DFT results

According to PBE, Ru2PbSrO6 in Pmn2_1 has a volume of 13 Å³ per atom.
At the PET-OMAD-S (machine-learned potential) level, SiGe2N4 in P2_1/m shows a volume of 12 Å³ per atom.
At the MACE-MPA-0 (machine-learned potential) level, Ni2CoMn in R3m shows a volume of 12 Å³ per atom.
At the SevenNet-0 (machine-learned potential) level, NbCuO3 in R-3c shows a volume of 11 Å³ per atom. Experimentally, NbCuO3 (C2/m) has a volume of 13.54 Å³/atom (diffraction).
According to PBEsol, CaZnPF in P-6m2 (at 6 GPa) has a volume of 21 Å³ per atom.
According to CHGNet 0.3.0 (machine-learned potential), rock-salt MgO (under uniaxial strain of -1.5% in the [110] direction) has a volume of 10 Å³ per atom. When unstrained MgO (Fm-3m) is measured, the volume is 9.35 Å³/atom (300 K, diffraction).
At the PBEsol level, Rh2ThSi2 in I4/mmm (under biaxial strain of +2.4% in the (100) plane) shows a volume of 17 Å³ per atom.
According to GFN1-xTB (tight binding), wurtzite GaP in P63mc has a volume of 23 Å³ per atom. Measurements on GaP (F-43m) find a volume of 20.24 Å³/atom (diffraction).
At the PBE level, ZnTe in F-43m (at 3 GPa) shows a volume of 28 Å³ per atom. In the lab, ZnTe (F-43m) at ambient pressure shows a volume of 28.22 Å³/atom (diffraction).
At the MACE-MPA-0+D3(BJ) (machine-learned potential) level, MoMnBa2O6 in Fm-3m (under biaxial strain of +3% in the (001) plane) shows a volume of 15 Å³ per atom. Experimentally, unstrained MoMnBa2O6 (Fm-3m) has a volume of 13.69 Å³/atom (diffraction).
According to PET-MAD-S 1.6 (machine-learned potential), Zr2LaRbO6 in Amm2 (under biaxial strain of +2.4% in the (001) plane) has a volume of 15 Å³ per atom.
At the LDA level, zinc-blende SiGe in F-43m (+1% biaxial strain in the (001) plane) shows a volume of 21 Å³ per atom.
According to PET-OMAD-S (machine-learned potential), SnSi2 in Fm-3m has a volume of 22 Å³ per atom.
At the PBEsol level, MnSiN2 in Cm (under uniaxial strain of -3% in the [001] direction) shows a volume of 9 Å³ per atom. As measured, unstrained MnSiN2 (Pna21) has a volume of 10.89 Å³/atom (diffraction).
At the PBE+D3(BJ) level, K2MgH4 in I4/mmm shows a volume of 15 Å³ per atom. In experiments on it, the volume is 15.82 Å³/atom (diffraction).
At the PET-OMAD-S (machine-learned potential) level, ordered Hf0.25Zr0.75Si2 in Amm2 shows a volume of 16 Å³ per atom.
At the r²SCAN level, ordered Sc0.625Al0.375N in R-3m (under uniaxial strain of -3% in the [1-100] direction) shows a volume of 10 Å³ per atom.
According to r²SCAN, TaBiO4 in Pbcn has a volume of 14 Å³ per atom. Experiment gives TaBiO4 (Pnna) a volume of 13.72 Å³/atom (diffraction).
At the GFN1-xTB (tight binding) level, ordered Sn0.25Si0.25Ge0.5 in P-4m2 shows a volume of 25 Å³ per atom.
According to PBEsol, In3N2As in Imm2 has a volume of 19 Å³ per atom.
According to LAK, body-centered tetragonal Sn in I4/mmm (under biaxial strain of +1.2% in the (110) plane) has a volume of 30 Å³ per atom. In the lab, unstrained Sn (I4/mmm) shows a volume of 29.51 Å³/atom (diffraction).
According to PBE, Ni3CoTi4Si4 in Pm (under biaxial strain of +2% in the (001) plane) has a volume of 14 Å³ per atom.
At the MACE-MPA-0 (machine-learned potential) level, ordered Mg0.5Zn0.5SnSb2 in I-4 shows a volume of 34 Å³ per atom.
At the PET-MAD-S 1.6 (machine-learned potential) level, BiCuBr4 in R-3m shows a volume of 29 Å³ per atom.